When CaFe$_{2}$P$_{2}$ [I4/mmm, no. 139] is calculated with PET-MAD-S 1.6 (machine-learned potential), the volume is 14.3 Å³ per atom. As measured, it has a volume of 14.84 Å³/atom (diffraction).
We ran PBE on SnGe [F-43m, no. 216] (+1.5% shear strain between [110] and [001]) and found that its density of states within about 0.2 eV of the Fermi level is 0.056 states/eV per atom, its energy relative to the unstrained cell is 0.632 meV/atom and its shear stress is 0.476 GPa.
When Y$_{2}$GeSiO$_{7}$ [Cm, no. 8] (+1% biaxial strain in the (001) plane) is calculated with PBEsol, the mean electron effective mass is 0.47 electron masses.
When In2Ga3AlN6 [P3m1] is calculated with SevenNet-0 (machine-learned potential), the formation energy is -0.41 eV per atom.
When Pb$_{2}$HfTiO$_{6}$ [I4/m, no. 87] (+1.6% biaxial strain in the (001) plane, other dimensions held) is calculated with PET-MAD-S 1.6+D3(BJ) (machine-learned potential), the energy relative to the unstrained cell is 7.830 meV/atom and the mean in-plane stress, positive in tension is 5.857 GPa.
When VWN$_{2}$ [Imm2, no. 44] is calculated with r2SCAN, the density of states within about 0.2 eV of the Fermi level is 0.511 states/eV per atom and the mean Fermi velocity is 3.948 10⁵ m/s.
When HfZrO$_{4}$ (HZO) [P-4m2, no. 115] (+1% biaxial strain in the (001) plane) is calculated with PBE, the energy relative to the unstrained cell is 3.554 meV/atom and the mean in-plane stress, positive in tension is 5.303 GPa.
When ScNbC$_{2}$ [R-3m, no. 166] (+0.5% biaxial strain in the (0001) plane) is calculated with PBEsol, the strain normal to the (0001) plane is -0.311 %.
We ran PBE+D3(BJ) on InGa$_{3}$N$_{4}$ [P3m1, no. 156] (-3% uniaxial strain along [0001]) and found that its hole mass (harmonic mean over directions) is 0.454 m_e.
We ran PBE on K$_{2}$SbNbO$_{6}$ [Pmm2, no. 25] (remark: doubtful) and found that its hole mass (harmonic mean over directions) is 1.284 m_e.
When delafossite copper aluminum oxide [R-3m, no. 166] is calculated with rVV10+U, the theoretical smallest direct gap is 3.232 eV.
We ran LDA on TlGaS$_{2}$ (thallium gallium disulfide) [P-6m2, no. 187] and found that its formation energy is -0.46 eV per atom.